Computed values

SevenNet-0 (machine-learned potential) run on Mg2Cu4SiGeS6Se2 (#8), pressure: 10 GPa finished: volume = 18.0 Å³ per atom
r²SCAN run on BaCrF6 (#225) finished: volume = 21.5 Å³ per atom [experiment: BaCrF6 (R-3m): volume = 13.83 Å³/atom (diffraction)]
MACE-MPA-0 (machine-learned potential) run on Sn3Ti3CoSeS (#174) finished: volume = 18.7 Å³ per atom
GGA-PBEsol run on H2V2O5 (#12), under biaxial strain of -1.2% in the (001) plane finished: volume = 8.9 Å³ per atom
GGA-PBEsol run on Ba2LaCoO6 (Fm-3m), +2% biaxial strain in the (001) plane finished: volume = 14.9 Å³ per atom
HSE06+D3 run on IF5 (iodine(V) fluoride) (#36), under biaxial strain of +3% in the (001) plane finished: volume = 17.7 Å³ per atom [experiment: unstrained IF5 (C2/c): volume = 15.91 Å³/atom (diffraction)]
GGA-PBEsol run on Y2BiTe (#74) finished: volume = 29.2 Å³ per atom
TM run on MgNi2B2 (I4/mmm) finished: volume = 9.7 Å³ per atom
PET-OMAD-S (machine-learned potential) run on Ga2Al5P4As3 (#160) finished: volume = 21.4 Å³ per atom
PET-OMat-S (machine-learned potential) run on Y4Ag2ZnGa (R-3m) finished: volume = 23.7 Å³ per atom
HSE12s run on W8Re (#139) finished: volume = 15.6 Å³ per atom
GGA-PBEsol run on Ta2Pt9Ni (#123) finished: volume = 15.0 Å³ per atom
PET-OMat-S (machine-learned potential) run on Cd2Hg3Te5 (#119) finished: volume = 36.8 Å³ per atom
PET-OMAD-S (machine-learned potential) run on Hf2TaCo9 (#166) finished: volume = 12.1 Å³ per atom
r²SCAN run on ScCoGeC (#26) finished: volume = 14.2 Å³ per atom
GGA-PBEsol run on Au3AgIn2 (#156) finished: volume = 19.0 Å³ per atom
HSE06 run on BaGe2 (P6/mmm) finished: volume = 28.3 Å³ per atom [experiment: BaGe2 (I41/amd): volume = 27.76 Å³/atom (diffraction)]
GGA-PBEsol run on Sn3Si3N8 (#5) finished: volume = 12.1 Å³ per atom
GGA-PBEsol run on In5GaTe8 (I-4), -1.5% uniaxial strain along [001] finished: volume = 31.5 Å³ per atom
HSE06 run on SrCd2Au2Al2 (#166) finished: volume = 22.7 Å³ per atom
GGA-PBEsol run on Pt6Cu8SnPb (#2), under biaxial strain of -0.5% in the (001) plane finished: volume = 14.0 Å³ per atom
r2SCAN+D3(BJ) run on HfZr2S3Te3 (#8), pressure: 3 GPa finished: volume = 24.8 Å³ per atom
MACE-MPA-0 (machine-learned potential) run on ZrRuOsAl (F-43m) finished: volume = 15.8 Å³ per atom
HSE06 run on In2GaBSb4 (#121) finished: volume = 28.5 Å³ per atom
HSE06 run on CuAlTe2 (I-42d) finished: volume = 27.7 Å³ per atom
PET-OMat-S+D3(BJ) (machine-learned potential) run on C2H7NS (Cc) finished: volume = 9.3 Å³ per atom [experiment: volume = 9.54 Å³/atom (193 K, diffraction)]
LDA run on InCuGa2O4 (#187) finished: volume = 11.6 Å³ per atom
vdW-DF3-opt1 run on Rb2TeCl4Br2 (#139) finished: volume = 30.3 Å³ per atom
PET-MAD-S 1.6 (machine-learned potential) run on Rb2K2AgAuP2 (Pm) finished: volume = 29.5 Å³ per atom
r²SCAN run on VNb2Si2C5 (#156) finished: volume = 12.1 Å³ per atom
GGA-PBEsol run on MnB4 (manganese tetraboride) (#58), under biaxial strain of +3% in the (100) plane finished: volume = 7.5 Å³ per atom [experiment: unstrained MnB4 (C2/m): volume = 7.33 Å³/atom (diffraction)]
vdW-DF-cx run on LuAu2 (#191) finished: volume = 20.0 Å³ per atom